NdNiO3 (Pnma): theory against experiment

Volume
- calculated, PBE+U: 11.55 Å³/atom
- calculated, r²SCAN+U: 11.15 Å³/atom
- calculated, DFT (PBE): 11.35 Å³/atom
- calculated, r2SCAN meta-GGA: 11.03 Å³/atom
- experiment: 11.03 Å³/atom (diffraction)